Calculated properties

Within PBEsol, TiSiO$_{4}$ (titanium orthosilicate) (#65) (-2.25% biaxial strain parallel to (010)) (remark: without LO-TO splitting) is found to have a maximum zone-center phonon frequency (no LO-TO splitting) of 896 1/cm.
Within MACE-MPA-0 (machine-learned potential), Al$_{5}$NiTi$_{2}$ (#3) (pressure: 8 GPa) is found to have an atomic volume of 14.5 Å^3/atom.
In experiments on Ga0.75Al0.25N (alloy, P63mc), the band gap is 3.95 eV (film, 106 nm, 300 K, spectroscopic ellipsometry). Within GW (G0W0@PBEsol), ordered Ga$_{0.75}$Al$_{0.25}$N (#156) is found to have a calculated band gap of 3.82 eV.
Within Stillinger-Weber (force field), an atomically thin sheet of ordered WSe$_{0.5}$Te$_{1.5}$ (uniaxial strain ε$_{yy}$ = +1.5%, y in-plane and ⊥ shortest lattice vector) (remark: without LO-TO splitting) is found to have a maximum zone-center phonon frequency (no LO-TO splitting) of 322 1/cm.
Ti3Ta5C4 (P3m1) (-1% biaxial strain in the (0001) plane) was studied in PBE, where its atomic volume equals 13.3 Å^3/atom.
HfWN2 (P3m1) was studied in rSCAN, where its DOS within ~0.2 eV of E$_{F}$ equals 0.234 states/eV per atom and its mean Fermi velocity ⟨v$_{F}$⟩ equals 2.262 10⁵ m/s.
Si3CGe2 (P3m1) (+1% biaxial strain in the (0001) plane) was studied in MACE-MPA-0 (machine-learned potential), where its atomic volume equals 18.0 Å^3/atom.
Within PBEsol, NbMoCo4 (F-43m) (+3% uniaxial strain along [111], other dimensions held) is found to have an average nearest-neighbor distance of 2.457 Å, a shortest bond length from Nb to its first coordination sphere of 2.723 Å and a distance from Nb to its farthest first-shell neighbor of 2.881 Å.